{"compound": "Hf2CO", "space_group": "No. 166", "system": "neutral N_{i} center, 28-atom supercell, elemental reference states", "method": "r2SCAN meta-GGA", "remark": "doubtful: it includes the strain energy of another functional's geometry", "ΔE_f [eV]": -1.49}
{"compound": "chalcopyrite silver indium diselenide(110)", "system": "8.8 Å slab", "method": "DFT (PBEsol)", "remark": "doubtful: it includes the strain energy of another functional's geometry", "surface energy σ [J m⁻²]": 0.37}
{"compound": "CoNiCu", "space_group": "No. 156", "method": "DFT (PBEsol)", "a-axis length [Å]": 2.463, "c-axis lattice parameter [Å]": 6.094, "D_calc [g/cm³]": 9.399, "average nearest-neighbor distance [Å]": 2.433, "minimum atomic pair distance r_min [Å]": 2.419}
{"compound": "Zn2SSe", "space_group": "P-4m2", "system": "Cd substituting for Zn (next to 4 S), 1 in 16", "method": "DFT (PBEsol)", "a-axis length [Å]": 3.913, "c-axis lattice parameter [Å]": 11.03, "average distance from the impurity site to the 4 nearest atoms [Å]": 2.501, "change in average atomic volume [%]": 1.605}
{"compound": "Ca2HfZrTe6", "space_group": "P21/c", "method": "DFT (PBEsol)", "volume per atom [Å³ per atom]": 29.7}
{"compound": "FeMo2(11-20)", "space_group": "No. 164", "system": "10.9 Å slab", "method": "DFT (PBEsol)", "DOS within ~0.2 eV of E_F [states/eV per atom]": 0.851, "spin polarisation in the vicinity of the Fermi level [%]": -3.38, "maximum atom-resolved spin moment [Bohr magnetons]": 2.408}
{"compound": "In5P3As2(11-20)", "space_group": "No. 160", "system": "8.4 Å slab", "method": "rev-vdW-DF2", "electron affinity χ [eV]": 4.18}
{"compound": "GaAlInN3(11-20)", "space_group": "No. 156", "system": "4.6 Å slab", "method": "PET-OMat-S+D3(BJ) (machine-learned potential)", "surface energy σ [J m⁻²]": 2.29}
{"compound": "Ga2AlP2As", "space_group": "P3m1", "method": "r2SCAN meta-GGA", "volume per atom [Å³ per atom]": 21.1}
{"compound": "TaWS3Se", "system": "2D sheet", "method": "DFT-LDA", "remark": "doubtful", "electron work function [eV]": 5.85}
{"compound": "CuSn4(110)", "space_group": "No. 68", "system": "5.6 Å slab", "method": "DFT (PBE)", "DOS within ~0.2 eV of E_F [states/eV per atom]": 0.411}
{"compound": "C16 Zr2Ni(101)", "space_group": "No. 140", "system": "6.1 Å slab", "method": "PW91", "electron work function [eV]": 2.96}
{"compound": "sodium lanthanum tungstate", "space_group": "No. 5", "system": "neutral V_{O} center (site 1 of 2), 24-atom supercell, elemental reference states", "method": "r2SCAN meta-GGA", "ΔE_f [eV]": 5.67}
{"compound": "Cd3Hg2S4Se", "space_group": "No. 160", "system": "In_{Hg} center (next to 4 S), dopant: In, 25%", "method": "DFT (PBE)", "a-axis length [Å]": 4.280, "average distance from the impurity site to the 4 nearest atoms [Å]": 2.618, "change in average atomic volume [%]": 1.459}
{"compound": "boron nitride", "space_group": "No. 42", "system": "2D sheet, 2 ML", "method": "rev-vdW-DF2", "remark": "without LO-TO splitting", "top zone-centre optical mode [1/cm]": 1350}
{"compound": "rock-salt potassium fluoride(110)", "system": "11.3 Å slab", "method": "DFT (PBEsol)", "calculated lowest direct bandgap [eV]": 4.819, "experiment": "bulk KF (Fm-3m): band gap = 10.9 eV"}
{"compound": "InAl2Sb3(11-20)", "space_group": "No. 156", "system": "8.9 Å slab", "method": "DFT (PBEsol)", "ionization energy [eV]": 4.80}
{"compound": "rock-salt BaSe", "space_group": "Fm-3m", "system": "(110) surface, 9.4 Å film", "method": "SevenNet-l3i5 (machine-learned potential)", "surface energy σ [J m⁻²]": 0.52}
{"compound": "Sb2O3", "space_group": "Pccn", "method": "MACE-MPA-0+D3(BJ) (machine-learned potential)", "volume per atom [Å³ per atom]": 16.9, "experiment": "volume = 16.50 Å³/atom (diffraction)"}
{"compound": "CaCl2", "space_group": "Fm-3m", "system": "(111) surface, 7.6 Å film", "method": "DFT (PBE)", "ionization energy [eV]": 7.38}
{"compound": "θ-aluminum oxide(100)", "space_group": "No. 12", "system": "11.5 Å slab", "method": "rSCAN", "ionization energy [eV]": 7.34}
{"compound": "AlBN2", "system": "(11-20) film, about 9 Å thick ({110} on the underlying cubic axes), with Sb for the outermost N", "method": "PBE+D3(BJ)", "calculated energy gap [eV]": 1.04}
{"compound": "GaAl3As4", "space_group": "No. 115", "method": "DFT (PBE)", "a-axis length [Å]": 4.066, "c-axis lattice parameter [Å]": 11.46}
{"compound": "WMoSe3Te", "space_group": "P3m1", "system": "Sb substituting for Te (next to 3 Mo), 1 in 6", "method": "PBE+D3(BJ)", "remark": "doubtful", "total spin moment m_s of the cell [Bohr magnetons]": 0.371, "maximum atom-resolved spin moment [Bohr magnetons]": 0.055}
{"compound": "orthorhombic MgSiN2", "space_group": "Pna21", "system": "(100) surface, 13.2 Å film", "method": "DFT (PBEsol)", "electron affinity χ [eV]": 2.58}
{"compound": "Mg3SbAs", "space_group": "No. 12", "method": "HSE06 hybrid DFT", "remark": "doubtful: it includes the strain energy of another functional's geometry", "enthalpy of mixing ΔH_mix from the P-3m1 end members Mg3Sb2 and Mg3As2 [meV atom⁻¹]": 18.25}
{"compound": "Pt2CuAl", "space_group": "No. 123", "system": "Ga_{Al} center, sublattice concentration 1/8", "method": "PET-OMAD-S (machine-learned potential)", "ΔE_sub [eV]": 0.87}
{"compound": "Sn4As3", "space_group": "No. 166", "system": "neutral V_{As} center (site 1 of 2), in the tin-rich limit, using a cell of 28 atoms", "method": "PET-OMAD-S (machine-learned potential)", "ΔE_f [eV]": 0.85}
{"compound": "Cd2Sn2AsP3", "space_group": "C2", "method": "DFT (PBE)", "polycrystalline transverse sound velocity [km s⁻¹]": 2.359, "Debye temperature derived from elastic moduli [K]": 261.3}
{"compound": "In3GaSe2S2", "space_group": "P3m1", "system": "neutral S vacancy (next to 3 In), 32-atom cell, from the pure elements", "method": "PBEsol+D3", "remark": "doubtful: it includes the strain energy of another functional's geometry", "ΔE_f [eV]": 2.63}
{"compound": "C40 vanadium disilicide(0001)", "space_group": "No. 180", "system": "6.3 Å slab", "method": "RPBE", "electron work function [eV]": 3.87, "experiment": "VSi2 (P6422): work function = 4.63 eV (photoemission in ultrahigh vacuum)"}
{"compound": "CuGaAl(110)", "space_group": "No. 216", "system": "12.2 Å slab", "method": "PBE+D4", "electron work function [eV]": 4.45}